Calculated properties

PBE0@PBE gives the (110) face of orthorhombic Al₃PN₂ [Cmc2₁] (5.0 Å thin film) a theoretical band-gap energy of 3.5 eV.

DFT (PBEsol) gives the (112̄0) face of trigonal indium gallium aluminum arsenide InGaAlAs₃ [P3m1] (8.2 Å thin film) a theoretical band-gap energy of 1.0 eV.

When bulk HfO2 (phase not stated) is measured, the band gap is 5.9 eV. optB88-vdW gives the (100) surface of HfO2 [P42/nmc] (3.6 Å film) a theoretical band-gap energy of 4.0 eV.

DFT (PBEsol) predicts that a thin film exposing the (100) face of ordered Sn₀.₅Ge₀.₅ (thickness: approx. 11 Å) has a theoretical band-gap energy of 0.0 eV.

In experiments on SnS (Pnma), the band gap is 1.16 eV (orthorhombic (GeS-type, Pnma), single crystal, 20 K, x-polarised optical absorption). PBE0@PBE gives SnS [Pnma] a theoretical band-gap energy of 1.5 eV.

DFT (PBEsol) predicts that the (010) face of monoclinic NiAg₂Cu₂Al₅ intermetallic [Cm] (4.1 Å thin film) has a theoretical band-gap energy of 0.0 eV.

DFT (PBEsol) gives the (112̄0) face of rhombohedral GeSiCSn [R3m] (3.8 Å thin film) a theoretical band-gap energy of 0.8 eV.

Experimentally, bulk SrZn2N2 (P-3m1) has a band gap of 1.6 eV (powder). vdW-DF predicts that the (110) face of monoclinic strontium zinc nitride SrZn₂N₂ [P2/m] (10.2 Å thin film) (remark: doubtful: the gap is so narrow that the bands may be crossed or inverted) has a theoretical band-gap energy of 0.0 eV.

r2SCAN+rVV10 predicts that the (101̄0) face of hexagonal ordered Ge₀.₇₅Si₀.₂₅ [P6₃mc] (d_slab = 13.9 Å, hydrogen termination) has a theoretical band-gap energy of 0.8 eV.

Measurements on bulk In2O3 (corundum (α), R-3c) find an optical gap of 3.7 eV. DFT (PBEsol) gives the (0001) surface of corundum-type In2O3 [R-3c] (7.3 Å film) a theoretical band-gap energy of 1.6 eV.

Experiment gives bulk InN (P63mc) a band gap of 0.7 eV (300 K, direct). rev-vdW-DF2 predicts that the (001) face of B1 indium mononitride (11.6 Å thin film) has a theoretical band-gap energy of 0.0 eV.

Experimentally, bulk RuGe (B20 cubic, P213) has a band gap of 0.15 eV (ceramic, electrical resistivity). hybrid DFT (HSE06) gives the (110) face of cubic ruthenium germanide RuGe [Pm3̄m] (17.0 Å thin film) a theoretical band-gap energy of 0.0 eV.

PBE0@PBE gives Mg4SSeTe2 [Pm] a theoretical band-gap energy of 3.7 eV.

PBE0@PBE predicts that elpasolite caesium silver antimony chloride has a theoretical band-gap energy of 3.1 eV.

rev-vdW-DF2 gives a freestanding sheet of monoclinic ordered Zr₀.₅Ti₀.₅Te₂ [P2/m] (2L) a theoretical band-gap energy of 0.0 eV.

PBE+D3(BJ) gives tetragonal AuSbS₂ [P4mm] a theoretical band-gap energy of 0.0 eV.